At the PET-OMat-S (machine-learned potential) level, Nb2 Pt1 Ta8 in C2/m, monoclinic (remark: without LO-TO splitting) shows a highest optical phonon frequency at Γ of 206 cm⁻¹.

At the DFT (PBEsol) level, Ag1 Cl3 Na2 in P-3m1, trigonal (remark: without LO-TO splitting) shows a highest optical phonon frequency at Γ of 233 cm⁻¹.

Experiment gives unstrained F1 Rb1 (Fm-3m) a highest zone-centre phonon of 156 cm⁻¹ (far-infrared reflection). At the DFT (PBEsol) level, F1 Rb1 in Fm-3m, cubic (at the lattice parameters of CsF) (remark: without LO-TO splitting) shows a highest optical phonon frequency at Γ of 72 cm⁻¹.

According to PET-MAD-S 1.6 (machine-learned potential), Al1 Ga1 In1 N3 in P3m1, trigonal (remark: without LO-TO splitting) has a highest optical phonon frequency at Γ of 766 cm⁻¹.

At the SevenNet-0 (machine-learned potential) level, Ga4C3 in R-3m (remark: without LO-TO splitting) shows a highest optical phonon frequency at Γ of 635 cm⁻¹.

According to HSE06+D3(BJ), C6H16Cu2N2O12 in P-1, triclinic (under 0.5 GPa) (remark: without LO-TO splitting) has a highest optical phonon frequency at Γ of 3614 cm⁻¹.

At the SevenNet-0 (machine-learned potential) level, F1 Na1 O2 Se1 in P2_1/m, monoclinic (remark: without LO-TO splitting) shows a highest optical phonon frequency at Γ of 847 cm⁻¹.

According to DFT (PBEsol), B3 Ba2 N6 Na1 Sr2 in Fmmm, orthorhombic (remark: without LO-TO splitting) has a highest optical phonon frequency at Γ of 1667 cm⁻¹.

According to MACE-MPA-0 (machine-learned potential), Ag2 Cu1 K2 Pd1 S4 in Cm, monoclinic (remark: without LO-TO splitting) has a highest optical phonon frequency at Γ of 317 cm⁻¹.

At the Stillinger-Weber (force field) level, Cd2 Hg4 Se1 Te5 in Cm, monoclinic (remark: without LO-TO splitting) shows a highest optical phonon frequency at Γ of 225 cm⁻¹.

At the PET-OMat-S (machine-learned potential) level, Fe1 H4 Na2 in I4/mmm, tetragonal (remark: without LO-TO splitting) shows a highest optical phonon frequency at Γ of 1544 cm⁻¹.

According to MACE-MPA-0 (machine-learned potential), CdPb3Se4 in I-42m (remark: without LO-TO splitting) has a highest optical phonon frequency at Γ of 139 cm⁻¹.

At the DFT (PBEsol) level, Bi1 Li1 Mn1 in P4/nmm, tetragonal (remark: not the ground state; without LO-TO splitting) shows a highest optical phonon frequency at Γ of 298 cm⁻¹.

At the PET-MAD-S 1.6 (machine-learned potential) level, Cd1 Hf1 Mg2 in P4/mmm, tetragonal (remark: without LO-TO splitting) shows a highest optical phonon frequency at Γ of 277 cm⁻¹.

According to PET-OMat-S (machine-learned potential), Se4 Sn1 Ta2 in C2/m, monoclinic (remark: without LO-TO splitting) has a highest optical phonon frequency at Γ of 245 cm⁻¹.

At the PET-OMat-S (machine-learned potential) level, Ag7 In1 in Fm-3m, cubic (remark: without LO-TO splitting) shows a highest optical phonon frequency at Γ of 153 cm⁻¹.

According to PET-OMat-S (machine-learned potential), Co1 Ge2 Ni1 Ti2 in Pmc2_1, orthorhombic (remark: without LO-TO splitting) has a highest optical phonon frequency at Γ of 305 cm⁻¹.

According to DFT (PBEsol), Ca1 Cu2 Sn2 in P4/nmm, tetragonal (remark: without LO-TO splitting) has a highest optical phonon frequency at Γ of 220 cm⁻¹.

At the PET-MAD-S 1.6 (machine-learned potential) level, C3 N1 Ta6 in R3, rhombohedral (remark: without LO-TO splitting) shows a highest optical phonon frequency at Γ of 643 cm⁻¹.

At the MACE-MPA-0+D3(BJ) (machine-learned potential) level, Hf2 Nb1 O8 Sc1 in I-4m2, tetragonal (remark: without LO-TO splitting) shows a highest optical phonon frequency at Γ of 957 cm⁻¹.

At the DFT (PBEsol) level, Ir1 Mo3 N1 in Pm-3m, cubic (remark: without LO-TO splitting) shows a highest optical phonon frequency at Γ of 658 cm⁻¹.

At the MACE-MPA-0 (machine-learned potential) level, O6 Sc2 Sr1 Ti1 in P4/mmm, tetragonal (remark: without LO-TO splitting) shows a highest optical phonon frequency at Γ of 789 cm⁻¹.

According to MACE-MPA-0 (machine-learned potential), V4N in Pm-3m (remark: without LO-TO splitting) has a highest optical phonon frequency at Γ of 599 cm⁻¹.

According to MACE-MPA-0 (machine-learned potential), Al2 Ba1 Ca2 Cu2 in R-3m, rhombohedral (remark: doubtful: it relaxed to a cell whose proportions differ from the given one's by over 8%; without LO-TO splitting) has a highest optical phonon frequency at Γ of 235 cm⁻¹.

According to PET-OMat-S (machine-learned potential), Co1 Mg1 Pb1 in P4/nmm, tetragonal (remark: without LO-TO splitting) has a highest optical phonon frequency at Γ of 253 cm⁻¹.

According to MACE-MPA-0+D3(BJ) (machine-learned potential), Hg2 Mg2 S1 Te3 in P3m1, trigonal (remark: without LO-TO splitting) has a highest optical phonon frequency at Γ of 337 cm⁻¹.

At the PET-OMat-S (machine-learned potential) level, N6 Ta5 V3 in C2/m, monoclinic (remark: without LO-TO splitting) shows a highest optical phonon frequency at Γ of 653 cm⁻¹.

At the SevenNet-0 (machine-learned potential) level, Co2 Cu7 Sn3 in P3m1, trigonal (remark: without LO-TO splitting) shows a highest optical phonon frequency at Γ of 193 cm⁻¹.

At the DFT (PBEsol) level, Cu3 V1 in P6_3/mmc, hexagonal (remark: not the ground state; without LO-TO splitting) shows a highest optical phonon frequency at Γ of 276 cm⁻¹.

According to SevenNet-0 (machine-learned potential), Bi1 Ni4 Sn3 in Cm, monoclinic (remark: without LO-TO splitting) has a highest optical phonon frequency at Γ of 196 cm⁻¹.

At the DFT (PBEsol) level, Pt1 Ta1 in Pm-3m, cubic (remark: without LO-TO splitting) shows a highest optical phonon frequency at Γ of 39 cm⁻¹.

According to PET-OMat-S (machine-learned potential), Fe1 Ni4 Pt4 Ru1 in P4mm, tetragonal (remark: without LO-TO splitting) has a highest optical phonon frequency at Γ of 260 cm⁻¹.